Crystal	Symmetry	Case	Method	Remark	Result	expt.
Ni₃RuLa₂Si₄	P4mm	-	PBE	-	a-axis lattice constant 4.111 Å; c-axis lattice parameter 9.831 Å	-
germanium monoxide	-	free-standing 2D crystal	PBE	-	ionization potential 5.23 eV	-
Cu₃Ni	I4/mmm	-	PBE	-	bulk resistivity × MFP, basal plane 9.038 10⁻¹⁶ Ω m²; c-axis resistivity–mean free path product 7.707 10⁻¹⁶ Ω m²	-
In2Ga2P3Bi	Cm	-	PBEsol	-	D_calc 5.521 g cm⁻³; average nearest-neighbor distance 2.459 Å; a-axis lattice constant 13.86 Å; cell parameter along the b axis 4.090 Å; c-axis lattice parameter 7.231 Å; ∠(a, c) of the conventional cell 99.98 °	-
Pb2MgMoO6	I4/m	-2% biaxial strain in the (001) plane	PET-OMat-S (machine-learned potential)	-	strain-induced change in total energy 5.779 meV/atom; average in-plane stress (σxx + σyy)/2 (tensile > 0) -3.638 GPa	-
cubic Cs3AlF6	Fm-3m	+1% uniaxial strain along [111]	PBEsol	-	calculated Eg 6.48 eV	-
ordered Cd₀.₅Zn₀.₅Te	P3m1	-1% equibiaxial strain in (0001)	PET-MAD-S 1.6 (machine-learned potential)	-	atomic volume 31.3 Å³ per atom	-
Ge₂Ga₂Te₅	P3̄m1	+1.6% equibiaxial strain in (0001)	rev-vdW-DF2	-	average in-plane stress (σxx + σyy)/2 (tensile > 0) 1.122 GPa	-
tantalum pentoxide	Cmmm	-	PBEsol	-	atomic volume 13.8 Å³ per atom	Ta2O5 (Pmmm): volume 12.73 Å³/atom (diffraction)
La2PbSnO6	R-3	+1% biaxial strain in the (0001) plane	HSE06	-	calculated minimum direct band gap 3.927 eV	-
CuLaNCl	R3m	under an applied pressure of 6 GPa	PBE	-	calculated minimum direct band gap 2.186 eV	-
PbSnI4	-	sheet	PBE	-	ionization potential 6.07 eV	-
Mg₃Cs₂N₂S	P6/mmm	-	LDA	doubtful: the gap is so narrow that the bands may be inverted	conduction-band effective mass 0.15 mₑ	-
GeSb₂Se₄	R3̄m	-	rVV10	-	atomic volume 26.0 Å³ per atom	-
1T-titanium ditelluride	P3̄m1	-	PBE+D3(BJ)	-	lowest zone-centre optic mode frequency (negative when imaginary) 101.9 cm^-1	-
Al5Sb4As	I-4	-	PET-MAD-S 1.6+D3(BJ) (machine-learned potential)	-	K0 55 GPa	-
lithium arsenide	Pm3̄m	-	PBEsol	doubtful	K0 36 GPa	-
bismuth antimonate	Cmmm	under an applied pressure of 12 GPa	r2SCAN	without LO-TO splitting	highest-frequency Γ mode without LO–TO splitting 784 cm^-1	BiSbO4 (C2/c) at ambient pressure: highest zone-centre phonon 783 cm⁻¹ (powder, Raman)
Nb3WNi4Si4	Pm	-2.4% biaxial strain in the (001) plane, other dimensions held	PBEsol	-	average nearest-neighbor distance 2.348 Å; shortest Nb nearest-neighbour distance 2.567 Å; distance from niobium to the furthest atom in its first coordination sphere 3.387 Å	-
ScBi2InO6	R-3	-	MACE-MPA-0 (machine-learned potential)	-	formation enthalpy -2.00 eV per atom	-
In₂Sb₂AlP₅	Cm	-	PET-OMat-S (machine-learned potential)	doubtful	formation enthalpy 0.04 eV per atom	-
2H-WSe2	P63/mmc	-3% biaxial strain in the (0001) plane	PBE+D3(BJ)	without LO-TO splitting	highest-frequency Γ mode without LO–TO splitting 312 cm^-1	unstrained WSe2 (P63/mmc): highest zone-centre phonon 310 cm⁻¹ (resonant Raman scattering)
Ti₅HfN₆	P2/m	-1.2% equibiaxial strain in (001)	PET-OMat-S (machine-learned potential)	-	atomic volume 9.9 Å³ per atom	-
TlCuLi₂As₂	R3m	under an applied pressure of 10 GPa	LDA	-	electronic DOS in a window of about ±0.2 eV centered on the Fermi energy 0.106 states/eV per atom	-